Computed values

PET-OMat-S (machine-learned potential) predicts that TiTa2Mo [Fm-3m] (remark: without LO-TO splitting) has a top optical phonon of 223 cm-1.
SevenNet-0 (machine-learned potential) predicts that NbNi4 [I4/m] (remark: without LO-TO splitting) has a top optical phonon of 240 cm-1.
PET-OMat-S+D3(BJ) (machine-learned potential) gives C10H4F3NO2S [P21/c] (at 8 GPa) (remark: without LO-TO splitting) a top optical phonon of 3309 cm-1.
PET-MAD-S 1.6 (machine-learned potential) gives Nb6Sn2As [P-62m, No. 189] (remark: without LO-TO splitting) a top optical phonon of 299 cm-1.
PBEsol predicts that cubic SnTiO3 [Pm-3m] (started as Pm-3m) (remark: without LO-TO splitting) has a top optical phonon of 499 cm-1. When SnTiO3 (R-3) is measured, the highest zone-centre phonon is 706 cm⁻¹ (powder, 300 K, Raman).
MACE-MPA-0 (machine-learned potential) predicts that Y6NbO12 [R-3, No. 148] (remark: without LO-TO splitting) has a top optical phonon of 708 cm-1.
rev-vdW-DF2 gives LiSbO2 [P21/m, No. 11] (remark: without LO-TO splitting) a top optical phonon of 672 cm-1.
MACE-MPA-0 (machine-learned potential) gives RuCo5Cu2 [P-6m2, No. 187] (remark: without LO-TO splitting) a top optical phonon of 233 cm-1.
PBEsol predicts that MgHg5S2Te4 [P3m1, No. 156] (remark: without LO-TO splitting) has a top optical phonon of 270 cm-1.
PBEsol predicts that cubic aluminium fluoride (remark: without LO-TO splitting) has a top optical phonon of 661 cm-1.
PET-MAD-S 1.6 (machine-learned potential) gives PbCd4S5 [I4/mmm, No. 139] (remark: without LO-TO splitting) a top optical phonon of 286 cm-1.
MACE-MPA-0 (machine-learned potential) gives Hg3S2Se [P-4m2] (remark: without LO-TO splitting) a top optical phonon of 239 cm-1.
Stillinger-Weber (force field) predicts that Zn6SSe2Te3 [Pmm2, No. 25] (remark: without LO-TO splitting) has a top optical phonon of 418 cm-1.
LDA gives a sheet of ZnCl2 (remark: without LO-TO splitting) a top optical phonon of 291 cm-1.
MACE-MPA-0 (machine-learned potential) predicts that Co4AgFe [Pmm2, No. 25] (remark: without LO-TO splitting) has a top optical phonon of 221 cm-1.
r2SCAN gives Ru7Si2O12 [C2/c, No. 15] (at the lattice parameters of Fe7Si2O12) (remark: doubtful: the cells may be in different spin or electronic states, so their differences needn't come from the stated change; without LO-TO splitting) a top optical phonon of 903 cm-1.
PET-OMAD-S (machine-learned potential) predicts that HfPd4Al3 [R-3m, No. 166] (remark: without LO-TO splitting) has a top optical phonon of 318 cm-1.
PBEsol gives Au4AgGa [Cmmm, No. 65] (remark: without LO-TO splitting) a top optical phonon of 162 cm-1.
PBEsol predicts that ZrO2 [P42/nmc] (remark: without LO-TO splitting) has a top optical phonon of 641 cm-1. Measurements on it find a highest zone-centre phonon of 648 cm⁻¹ (tetragonal, powder, Raman spectroscopy).
MACE-MPA-0 (machine-learned potential) gives Fe7Ga3 [C2/m] (remark: without LO-TO splitting) a top optical phonon of 233 cm-1.
MACE-MPA-0 (machine-learned potential) gives cadmium metaborate (CdB2O4) [I4/m, No. 87] (remark: without LO-TO splitting) a top optical phonon of 1089 cm-1.
MACE-MPA-0 (machine-learned potential) gives Cu9Cd2Ge [P4/mmm] (remark: without LO-TO splitting) a top optical phonon of 202 cm-1.
PBEsol predicts that HfNiSi2 [Pmn21] (remark: without LO-TO splitting) has a top optical phonon of 416 cm-1.
PBEsol gives GaAl5As6 [Pmm2, No. 25] (at 2 GPa) (remark: without LO-TO splitting) a top optical phonon of 388 cm-1.